Computed values

Task: estimate the DFT (PBEsol) result for Cu5 Ge1 (#155).
Answer: ρ 9.10 g cm⁻³, E_hull (compound itself excluded from the hull) -4 meV/atom and electronic density of states at the Fermi level N(EF) 0.30 per eV per atom

Q: What does r2SCAN meta-GGA give for a Cr7 Nd8 O24 Y1(02-3) slab (#2)?
A: The surface energy is 1.42 J m-2.

Task: estimate the r2SCAN meta-GGA result for Na1 Nd1 O8 Se2 (#2).
Answer: V/N 14.0 A^3/atom

Task: estimate the HSE06 hybrid DFT result for Hf1 Mg1 O3 (#148).
Answer: computed band gap 6.76 eV

Q: What does HSE06 hybrid DFT give for CaB2O4-I?
A: The E_f is -2.81 eV atom⁻¹.
In the lab, it shows a formation enthalpy of -2031 kJ/mol, or -3.0071 eV/atom (298 K).

Task: estimate the r²SCAN+rVV10 result for Ge1 In2 Se1 (#122).
Answer: A({001})/A_total from the Wulff construction 1 %

Q: What does r²SCAN+rVV10 give for an As1 Li1 Se2(010) slab (#9) (remark: a learned potential puts a cut that couldn't be used 0.06 J/m² lower)?
A: The semi-local DFT electron affinity (EA) is 4.49 eV and the semi-local DFT ionization potential (IP) is 5.11 eV.

Q: What does r2SCAN meta-GGA give for a glaserite-type Rb3NaRu2O8(0001) slab?
A: The surface energy is 0.34 J m-2.

Q: What does r2SCAN meta-GGA give for Ge1 O5 Sr1 Ti1 (#14)?
A: The ρ is 4.67 g cm⁻³, the E_hull (compound itself excluded from the hull) is -18 meV/atom and the E_coh is 5.93 eV atom⁻¹.

Task: estimate the r2SCAN meta-GGA result for the (10-1) surface of HfGe11N16 (Pm) (remark: may be polar).
Answer: surface energy 1.72 J m-2

Task: estimate the r2SCAN meta-GGA result for SrLaIn (P63/mmc).
Answer: ρ 5.44 g cm⁻³, E_hull (compound itself excluded from the hull) -25 meV/atom, E_coh 3.21 eV atom⁻¹ and electronic density of states at the Fermi level N(EF) 0.12 per eV per atom

Task: estimate the r²SCAN (on a learned potential's structures, which DFT didn't relax again where its forces were small, with any size correction from that potential's own relaxations) result for alpha-CoV2O6 (#12).
Answer: migration energy for vacancy-mediated O diffusion along the most favorable pathway 1.39 eV

Task: estimate the r²SCAN+rVV10 result for a F6 Na1 Sb1(100) slab (#225) (atoms: as cut).
Answer: semi-local DFT ionization potential (IP) 10.61 eV and semi-local DFT electron affinity (EA) 4.36 eV

Q: What does r2SCAN meta-GGA give for Nb4 Si3 V1 (#140)?
A: The B0 is 207 GPa.

Q: What does r2SCAN meta-GGA give for an ordered AlSb0.5P0.5(110) slab (#122)?
A: The ionization potential is 5.48 eV.

Q: What does r²SCAN+rVV10 give for zinc-blende MgSe?
A: The ρ is 3.30 g cm⁻³, the E_hull (compound itself excluded from the hull) is 19 meV/atom and the E_coh is 3.71 eV atom⁻¹.
Measurements on MgSe (cubic) find a density of 4.2 g/cm³. Measurements on MgSe (phase not stated) find a cohesive energy of 662 kJ/mol (heats of formation).

Q: What does r²SCAN+rVV10 give for an As1 Sb1 Se3(103) slab (#62)?
A: The surface energy is 0.28 J m-2.

Q: What does HSE06 hybrid DFT give for Ba1 O11 Ta2 V2 (#166)?
A: The computed minimum direct band gap is 4.18 eV, the ρ is 5.13 g cm⁻³ and the E_hull (compound itself excluded from the hull) is -20 meV/atom.
In the lab, Ba1 O11 Ta2 V2 (R-3m) shows a band gap of 2.36 eV (powder, UV-vis diffuse reflectance).

Q: What does HSE06 hybrid DFT give for MgCd7O8 (Fm-3m)?
A: The computed band gap is 1.09 eV.

Task: estimate the r2SCAN meta-GGA result for the (211) surface of Sc2Ni2In (P4/mbm) (no spin).
Answer: surface energy 1.44 J m-2

Task: estimate the r²SCAN+rVV10 result for Sb (Pm-3m) (no spin).
Answer: E_f 0.05 eV atom⁻¹
In the lab, Sb (amorphous, IV, explosive) shows a formation enthalpy of 2.54 kcal/mol (298 K, relative to crystalline Sb III).

Task: estimate the the study of a defect (r²SCAN, against HSE06's band edges) result for Rh on Al's site in alpha-Al2O3 (R-3c).
Answer: defect formation energy at mid-gap under the most favorable growth conditions 0.81 eV

Task: estimate the HSE06 hybrid DFT result for Ru2SeS3 (P21).
Answer: computed minimum direct band gap 1.76 eV and computed band gap in the presence of spin-orbit coupling 1.45 eV

Task: estimate the r²SCAN+rVV10 result for In2 Te4 Y1 (#166).
Answer: V/N 35.8 A^3/atom

Task: estimate the r2SCAN meta-GGA result for the (20-21) surface of NaBaYF6 (P3).
Answer: surface energy 0.53 J m-2

Q: What does r2SCAN meta-GGA give for a Cu1 Pt2 Tm1(211) slab (#123)?
A: The surface energy is 1.74 J m-2.

Task: estimate the r2SCAN meta-GGA result for N1 Te1 Zr2 (#194).
Answer: V/N 17.7 A^3/atom

Q: What does r²SCAN+rVV10 give for ordered GaSb0.5P0.5 (#160)?
A: The shear elastic modulus is 42 GPa and the Young's modulus E is 105 GPa.

Task: estimate the PET-MAD, by classical dynamics at 300 K result for C5 Ti5 V1 (#12) (temperature: 1600).
Answer: αL(300 K) from MD with a universal MLIP 7.2 ×10⁻⁶ K⁻¹

Q: What does r²SCAN+rVV10 give for Al2 Ca4 O11 Si2 (#5)?
A: The total magnetic moment per atom is 0.00 μB/atom.

Q: What does r2SCAN meta-GGA give for α-Ta5Si3 (#140)?
A: The bulk resistivity at room temperature is 73.8 μΩ cm.
As measured, it has a resistivity of 108 μΩ cm.

Q: What does the study of a defect (r²SCAN, against HSE06's band edges) give for Zn(i) in Cu1 Ge12 P3 Si16 (#1)?
A: The defect formation energy at mid-gap under the most favorable growth conditions is 1.44 eV and the interstitial formation energy at mid-gap (elemental reference) is 0.86 eV.